Calculated properties

Calculations on SrBiSbO6 (P312, No. 149) (at 20 GPa) with GGA-PBE yield a wavenumber of the lowest-lying optical phonon at the Brillouin zone centre (negative if imaginary) of 31.58 cm^-1, a direction-averaged optical dielectric constant of 4.151, a long-wavelength refractive index n∞ averaged over polarisation directions of 2.038 and a ne − no of -0.231.

With PBE+U, we obtain for HfTi3O8 (Cmmm, No. 65) (+3% biaxial strain in the (100) plane, other dimensions held) a mh* (harmonic average over directions) of 2.207 m_e.

With MACE-MPA-0 (machine-learned potential), we obtain for Hg2O (Pn-3m) a formation enthalpy of 0.11 eV/atom.

Calculations on ZrSi3C2Ge2 (Cmm2, No. 35) (at 5 GPa) with GGA-PBE yield an average DOS within approximately ±0.2 eV of the Fermi level of 0.206 states/eV per atom.

Calculations on S (P3221) with PET-OMat-S (machine-learned potential) yield a volume per atom of 34.3 Å3/atom. In experiments on S (Fddd), the volume is 25.78 Å³/atom (diffraction).

With GGA-PBEsol, we obtain for Ba2ZrPbO6 (Fm-3m) (-2% biaxial strain in the (001) plane) a strain energy of 12.52 meV per atom and an average in-plane stress (σxx + σyy)/2 (tensile > 0) of -6.839 GPa.

With DFT-LDA, we obtain for GeO2 (Cc, No. 9) (+1.5% biaxial strain in the (001) plane) (remark: doubtful) a mh* (harmonic average over directions) of 5.125 m_e.

Calculations on Ag2In (P63/mmc) (at 2.5 GPa) with PW91 yield an average DOS within approximately ±0.2 eV of the Fermi level of 0.246 states/eV per atom.